DFT results

We ran MACE-MPA-0 (machine-learned potential) on CrFe₃NiPt in Pmm2 (under an applied pressure of 2.5 GPa) and found that its atomic volume is 12.2 Å³ per atom.
When C6H11AuCl2S3 in P212121 (+1% uniaxial strain along [001]) is calculated with HSE06+D3, the length of lattice vector a is 8.366 Å, the cell parameter along the b axis is 9.170 Å, the c is 15.21 Å, the D_calc is 2.545 g/cc, the average nearest-neighbor distance ⟨d_NN⟩ is 1.336 Å and the shortest H nearest-neighbour distance is 1.089 Å. In the lab, C6H11AuCl2S3 (P212121) shows a = 8.439, b = 9.087, c = 14.96 Å (173 K, diffraction, on the paper's own axes).
We ran PET-OMat-S (machine-learned potential) on ordered SnReS₁.₅Te₂.₅ in P3m1 (remark: doubtful: it includes the strain energy of another functional's geometry) and found that its enthalpy of formation is 0.04 eV per atom.
When As₂AuIn₃S₂ in P4̄m2 is calculated with GGA-PBEsol, the calculated electronic band gap is 0.00 eV.
We ran SCAN on MoReS₄ in P6̄m2 (under an applied pressure of 1.5 GPa) and found that its DOS within ~0.2 eV of E_F is 0.454 states/eV per atom, its spin polarisation in the vicinity of the Fermi level is 42.67 % and its largest on-site spin moment is 0.622 Bohr magnetons.
We ran HSE06 on MgPtRhSc in F4̄3m and found that its atomic volume is 15.9 Å³ per atom.
We ran SOGGA11 on L12 Co₃Ti (+0.8% axial strain in the [111] direction) and found that its DOS within ~0.2 eV of E_F is 1.315 states/eV per atom, its ⟨v_F⟩ is 2.121 10⁵ m/s, its spin polarisation in the vicinity of the Fermi level is -68.07 %, its largest on-site spin moment is 1.073 Bohr magnetons, its strain energy E_s is 0.454 meV atom⁻¹ and its uniaxial tensile stress (negative in compression) is 2.092 GPa.
When C8H6BrN3O2 in P-1 is calculated with LDA, the calculated electronic band gap is 2.80 eV.
When Hf2Ti2SnS10 in C2/m (+2.4% biaxial strain in the (100) plane, other dimensions held) is calculated with rev-vdW-DF2, the electron effective mass is 0.76 mₑ.
When Ca2SnPbAsP in P4mm (+3% biaxial strain in the (001) plane) is calculated with HSE06, the atomic volume is 28.7 Å³ per atom.
We ran HISS on AmI₂ in P2₁/c and found that its calculated electronic band gap is 2.69 eV.
When Fe₂Ge₂LaTi in P3̄m1 is calculated with r²SCAN, the DOS within ~0.2 eV of E_F is 0.579 states/eV per atom.